Computed values

formula  symmetry  case  theory  remark  cell volume per atom [Å³ per atom]  experiment
triclinic NbTe2Br2  P-1  -  SevenNet-l3i5+D3(BJ) (machine-learned potential)  doubtful: it relaxed to a cell whose proportions differ from the given one's by over 8%  27.8  -
monoclinic Ti3Nb2AlRu6  C2/m  -  HISS  -  14.4  -
orthorhombic SrCaMgPAs  Cmc2_1  -  DFT-HSE06  -  26.0  -
orthorhombic Ti3MoSi2Ge2  Pmm2  -  DFT-HSE06  -  15.2  -
orthorhombic TiW3  Cmcm  -  PET-OMat-S (machine-learned potential)  -  16.0  -
Sn3As4  P-43m  -  PET-OMat-S (machine-learned potential)  -  29.1  -
rhombohedral In2Al2As3Sb  R3m  +1% uniaxial strain along [1-100]  SG4  -  26.9  -
tetragonal CuPS3  P4_2/mnm  +3.6% uniaxial strain along [001]  DFT-PBEsol  -  20.3  -
tetragonal Ba2RuN2  I4/mmm  -  DFT-PBEsol  -  21.8  -
orthorhombic Hf3TiPb2  Fmm2  -  OFR2  -  21.9  -
tetragonal TaAgCu2  P4/mmm  -  DFT-r2SCAN  -  14.6  -
In2GaAs3  Imm2  -  DFT-r2SCAN  -  26.5  -
triclinic BeZnGe2P2As2  P1  -  HSEsol+SOC  -  19.4  -
hexagonal Cu3Sn  P6_3/mmc  -2% biaxial strain in the (0001) plane  DFT (LDA)  -  13.2  unstrained Cu3Sn (Cmcm): volume = 14.29 Å³/atom (293 K, diffraction)
cubic Cu  Im-3m  -  vdW-DF-cx  -  11.5  Cu (Fm-3m): volume = 11.49 Å³/atom (180 K, diffraction)
sinoite (Si2N2O)  -  -  DFT-PBEsol  -  12.0  volume = 11.76 Å³/atom (diffraction)
rhombohedral HfInSeS  R3m  -  r2SCAN-L  -  25.0  -
GaBP2  P-4m2  -0.8% uniaxial strain along [100]  DFT-r2SCAN  -  15.6  -
monoclinic Ga4TeSeS2  Cm  -1% biaxial strain in the (100) plane  DFT (LDA)  -  23.6  -
cubic CO2  Pa-3  at 6 GPa  DFT (LDA)  -  10.2  CO2 (Pa-3) at ambient pressure: volume = 14.82 Å³/atom (150 K, diffraction)
tetragonal Ag2CoAl3  P4/mmm  -  DFT-r2SCAN  -  14.5  -
CaZnOS  P63mc  -  DFT-r2SCAN  -  17.3  -
orthorhombic InGa3PSb3  Pmm2  -  DFT (LDA)  -  26.9  -
tetragonal AgTaW2Mo4  P4/mmm  -  EAM (force field)  -  16.3  -